Simulation summary

Task: estimate the PET-MAD-S 1.6 (machine-learned potential) result for Cd2ZnN2 (I4/mmm).
Answer: V/N 14.4 Å³/atom

Q: What does PET-OMat-S (machine-learned potential) give for Ta2NbMo2C5 (I4/mmm) (under biaxial strain of -1% in the (001) plane)?
A: The V/N is 10.8 Å³/atom.

Experimentally, unstrained BaNiS2 (P4/nmm) has a volume of 21.82 Å³/atom (diffraction).
Q: What does DFT-PBE give for BaNiS2 (P4/nmm) (+1% uniaxial strain along [001])?
A: The V/N is 22.1 Å³/atom.

In the lab, SrSnO3 (Pnma) shows a volume of 13.07 Å³/atom (diffraction).
Q: What does DFT-PBEsol give for cubic SrSnO3 (Pm-3m)?
A: The V/N is 13.4 Å³/atom.

Q: What does PET-OMat-S (machine-learned potential) give for W5Mo2N7 (P-6m2) (-1% [0001] uniaxial strain)?
A: The V/N is 10.3 Å³/atom.

Q: What does DFT-PBEsol give for TiNbGe2Si2 (F222) (-2% uniaxial strain along [010])?
A: The V/N is 14.6 Å³/atom.

Q: What does PET-MAD-S 1.6 (machine-learned potential) give for chalcopyrite magnesium silicon arsenide (I-42d)?
A: The V/N is 23.5 Å³/atom.

In experiments on unstrained Si3N4 (P63/m), the volume is 10.39 Å³/atom (200 K, diffraction).
Task: estimate the DFT-PBEsol result for beta-silicon nitride (under biaxial strain of -1.6% in the (0001) plane).
Answer: V/N 10.2 Å³/atom

Q: What does DFT-PBEsol give for WMo5C6 (Amm2)?
A: The V/N is 10.2 Å³/atom.

Q: What does optB88-vdW give for AgAlW2O8 (P2/c)?
A: The V/N is 11.8 Å³/atom.

Task: estimate the revPBE result for TiPtPd2Si4 (Pm) (at a pressure of 10 GPa).
Answer: V/N 14.4 Å³/atom

Task: estimate the MACE-MPA-0 (machine-learned potential) result for ordered Co2Ge0.5Sn0.5 (P-6m2).
Answer: V/N 12.7 Å³/atom